First-principles data

When Mg6SSe2Te3 in Pm is calculated with PBEsol (remark: without LO-TO splitting), the highest optical phonon frequency at Γ is 328 cm⁻¹.
We ran SevenNet-0 (machine-learned potential) on LaBiAl2O6 in Imm2 (+1.5% uniaxial strain along [100]) (remark: without LO-TO splitting) and found that its highest optical phonon frequency at Γ is 716 cm⁻¹.
We ran LDA on hexagonal HfTe in P6̄m2 (remark: without LO-TO splitting) and found that its highest optical phonon frequency at Γ is 191 cm⁻¹.
We ran MACE-MPA-0 (machine-learned potential) on TiNbWAg in Pmmm (remark: without LO-TO splitting) and found that its highest optical phonon frequency at Γ is 234 cm⁻¹.
In experiments on unstrained CaO (Fm-3m), the highest zone-centre phonon is 311 cm⁻¹. We ran r²SCAN+D3(BJ) on rocksalt calcia in Fm3̄m (-0.8% uniaxial strain along [110]) (remark: without LO-TO splitting) and found that its highest optical phonon frequency at Γ is 301 cm⁻¹.
When Ga2AlAsSb2 in I-4m2 is calculated with PBEsol (remark: without LO-TO splitting), the highest optical phonon frequency at Γ is 265 cm⁻¹.
We ran r2SCAN on rhombohedral B₂FeInO₆ in R3̄ (-2% uniaxial strain along [11-20]) (remark: not the ground state; without LO-TO splitting) and found that its highest optical phonon frequency at Γ is 1248 cm⁻¹.
When trigonal PbSSe₂Sn₂ in P3̄m1 is calculated with PET-MAD-S 1.6 (machine-learned potential) (remark: without LO-TO splitting), the highest optical phonon frequency at Γ is 179 cm⁻¹.
When cubic AuGaNi₂ in Fm3̄m is calculated with MACE-MPA-0 (machine-learned potential) (remark: without LO-TO splitting), the highest optical phonon frequency at Γ is 184 cm⁻¹.
When hexagonal AgCu in P6̄m2 is calculated with PET-OMAD-S (machine-learned potential) (remark: without LO-TO splitting), the highest optical phonon frequency at Γ is 217 cm⁻¹.
We ran SG4 on monoclinic Ag₂CdGeSeTe₃ in Cm (-1% uniaxial strain along [100]) (remark: without LO-TO splitting) and found that its highest optical phonon frequency at Γ is 241 cm⁻¹.
When monoclinic Br₂I₂MoO in C2/m (-0.75% biaxial strain in the (001) plane) is calculated with r²SCAN+rVV10 (remark: without LO-TO splitting), the highest optical phonon frequency at Γ is 486 cm⁻¹.
When orthorhombic AlCuGaTi in Pmmm is calculated with HSE06 (remark: without LO-TO splitting), the highest optical phonon frequency at Γ is 361 cm⁻¹.
We ran r2SCAN on NbTe in P-6m2 (remark: without LO-TO splitting) and found that its highest optical phonon frequency at Γ is 230 cm⁻¹.
We ran PBEsol on orthorhombic calcium metastannate in Imma (remark: without LO-TO splitting) and found that its highest optical phonon frequency at Γ is 719 cm⁻¹.
When D022 niobium trialuminide (-1.6% biaxial strain in the (110) plane) is calculated with HSE06 (remark: without LO-TO splitting), the highest optical phonon frequency at Γ is 394 cm⁻¹.